Calculated properties

| compound | symmetry | system | theory | remark | result | experimental value |
|---|---|---|---|---|---|---|
| Rb2AgInCl6 double perovskite | - | -1.5% biaxial strain in the (001) plane, other dimensions held | r2SCAN meta-GGA | doubtful | hole effective mass mh* harmonically averaged over directions 0.650 m_e | - |
| ordered Ga0.25Sc0.75N | Pm | - | r2SCAN meta-GGA | - | hole effective mass mh* harmonically averaged over directions 0.417 m_e | - |
| spinel tin(IV) nitride | Fd-3m | at 6 GPa | r2SCAN meta-GGA | doubtful | hole effective mass mh* harmonically averaged over directions 0.805 m_e | - |
| BSbO4 | I41/amd | - | DFT (PBE) | - | hole effective mass mh* harmonically averaged over directions 1.753 m_e | - |
| luzonite Ga3AlAs4 | P-43m | +1.2% biaxial strain in the (001) plane | r2SCAN meta-GGA | - | hole effective mass mh* harmonically averaged over directions 0.147 m_e; energy relative to the unstrained structure 2.407 meV/atom; average in-plane normal stress (+ tensile, − compressive) 1.419 GPa | - |
| AlBN2 | Pmm2 | - | DFT-LDA | doubtful | hole effective mass mh* harmonically averaged over directions 1.078 m_e | - |
| orthorhombic iron(II) disulfide | - | - | r2SCAN meta-GGA | - | hole effective mass mh* harmonically averaged over directions 0.777 m_e | - |
| HfZrSi2O8 | C222 | - | DFT (PBE) | doubtful | hole effective mass mh* harmonically averaged over directions 5.385 m_e | - |
| Sr2HfPbO6 | Fm-3m | - | r2SCAN meta-GGA | - | hole effective mass mh* harmonically averaged over directions 1.259 m_e | - |
| vacancy-ordered double perovskite cesium hexaiodoplatinate | - | - | GLLB-SC | doubtful | hole effective mass mh* harmonically averaged over directions 0.975 m_e | - |
| Sr2HfTiO6 | P4/mmm | +1% uniaxial strain along [100] | DFT (PBEsol) | - | hole effective mass mh* harmonically averaged over directions 1.211 m_e; energy relative to the unstrained structure 0.945 meV/atom; uniaxial stress (+ tensile, − compressive) 2.592 GPa | - |
| ramsdellite manganese dioxide | Pnma | +3% biaxial strain in the (001) plane, other dimensions held | DFT (PBE) | - | hole effective mass mh* harmonically averaged over directions 2.285 m_e; maximum spin magnetic moment on a single atom 2.665 Bohr magnetons; energy relative to the unstrained structure 22.86 meV/atom; average in-plane normal stress (+ tensile, − compressive) 11.77 GPa | unstrained MnO2 (P42/mnm): ordered moment 2.34 μB (for Mn) |
| Mg5ZnO6 | C2/m | - | DFT (PBEsol) | doubtful | hole effective mass mh* harmonically averaged over directions 2.342 m_e | - |
| PbMn2SeTe2 | Imm2 | on the lattice of PbMg2SeTe2 | r2SCAN meta-GGA | - | hole effective mass mh* harmonically averaged over directions 0.526 m_e; maximum spin magnetic moment on a single atom 4.467 Bohr magnetons | - |
| calcium zirconium oxide | P4mm | - | r2SCAN meta-GGA | doubtful | hole effective mass mh* harmonically averaged over directions 1.587 m_e | - |
| K3InCl6 (potassium indium chloride) | Fm-3m | - | r2SCAN meta-GGA | doubtful | hole effective mass mh* harmonically averaged over directions 2.182 m_e | - |